BaFe2(P2O7)2 (P-1): calculated and measured properties

Volume. Measurements give 13.36 Å³/atom (295 K, diffraction). Calculations give 13.67 Å³/atom with HSE06 hybrid DFT and 13.52 Å³/atom with r2SCAN+U.